Simulation summary

1. beta-mercury sulfide: PBEsol mean atomic volume 25.5 Å³ per atom [observed: volume = 25.05 Å³/atom (diffraction)]
2. α-BaSnP2O8, uniaxial [010] strain of -4.5%: HSE06 calculated E_g 5.64 eV [observed: unstrained BaSnP2O8 (C2/m): optical gap = 3.65 eV (UV absorption edge, UV-Vis absorption)]
3. arsenic trisulfide [#12]: optB88-vdW calculated E_g 0.89 eV [observed: As2S3 (orpiment, P21/c): band gap = 2.6 eV (approximate)]
4. ordered Hf0.5Zr0.5Ta0.5Nb0.5O4 [#35], uniaxial [100] strain of +2%: r2SCAN strain energy 5.500 meV/atom, uniaxial stress (tension positive) 7.412 GPa
5. Ti2AgIn [#99]: PET-OMat-S (machine-learned potential) softest optical mode frequency at q = 0 (negative if unstable) 110.3 cm⁻¹
6. tetragonal silicon disulfide [#122]: HSE06@PBE calculated E_g 3.81 eV
7. In3GaN4 [R3m]: MACE-MPA-0 (machine-learned potential) mean atomic volume 15.1 Å³ per atom
8. IrCS4 [#14]: PET-MAD-S 1.6 (machine-learned potential) mean atomic volume 18.1 Å³ per atom
9. 4H-silicon carbide [#186], ε_biax = -1.5% in the (0001) plane: PBE out-of-plane strain ε_⊥ for the (0001) orientation 0.294 %
10. Al5Co2MnNi2 [#123]: PBE electronic density of states near the Fermi level (within about 0.2 eV) 0.487 states/eV per atom, spin polarization around the Fermi energy -22.08 %, largest local spin magnetic moment μ_spin 2.363 Bohr magnetons
11. Sc2AlN3 [#71]: PBEsol mean atomic volume 10.3 Å³ per atom
12. rock salt cadmium selenide: LDA mean atomic volume 21.5 Å³ per atom [observed: CdSe (P63mc): volume = 28.05 Å³/atom (diffraction)]
13. YAl2B3N6 [#187]: r2SCAN+D3(BJ) mean atomic volume 11.5 Å³ per atom
14. In2AlSb3 [#156]: PET-MAD-S 1.6+D3(BJ) (machine-learned potential) (remark: without LO-TO splitting) highest optical phonon frequency at Γ 313 cm⁻¹
15. TiW [#65], uniaxial [010] strain of +3%: EAM (force field) mean atomic volume 17.1 Å³ per atom
16. Zr4MoN5 [#166], at the lattice parameters of Ti4MoN5: PBEsol electronic density of states near the Fermi level (within about 0.2 eV) 0.303 states/eV per atom
17. ordered W0.5Mo0.5Se2 [#164], ε_biax = +3% in the (0001) plane: rev-vdW-DF2 unit-cell parameter a 3.402 Å, c-axis lattice parameter 25.76 Å, crystal density 7.664 g/cm³, ⟨d_NN⟩ 2.564 Å, smallest first-neighbour distance of selenium 2.561 Å, largest Se–ligand distance in the first coordination shell 2.566 Å
18. ordered Mg0.5Zn0.5Cu3 [#123], ε_biax = -0.8% in the (110) plane: r2SCAN mean atomic volume 12.3 Å³ per atom
19. CsCl-type IrGa: HSEsol calculated E_g 0.00 eV
20. rutile (titanium dioxide), ε_biax = +0.5% in the (001) plane: r2SCAN average high-frequency dielectric constant 6.976, n_avg (long-wavelength limit, mean over directions) 2.641, birefringence (n_e − n_o) 0.244 [observed: unstrained TiO2 (P42/mnm): electronic permittivity = 6.34 (average over crystal directions); unstrained TiO2 (rutile, P42/mnm): refractive index = 2.616 (at 589 nm, lower of two principal indices), size of the birefringence = 0.287 (visible)]
21. fcc scandium dihydride, ε_biax = +3% in the (001) plane: PET-OMAD-S (machine-learned potential) (remark: without LO-TO splitting) highest optical phonon frequency at Γ 1163 cm⁻¹
22. HfZrSe3Te [P3m1]: r2SCAN+D3(BJ) unit-cell parameter a 3.815 Å, c-axis lattice parameter 12.68 Å, crystal density 6.590 g/cm³, ⟨d_NN⟩ 2.711 Å, smallest first-neighbour distance of selenium 2.650 Å, largest Se–ligand distance in the first coordination shell 2.697 Å
23. ordered Ge1.5SnSi0.5N4 [#6], uniaxial [100] strain of +1%: PET-OMat-S (machine-learned potential) strain energy 0.622 meV/atom, uniaxial stress (tension positive) 1.494 GPa
24. SrZn2As2 [P4/nmm]: PET-OMat-S (machine-learned potential) ΔH_f -0.49 eV atom⁻¹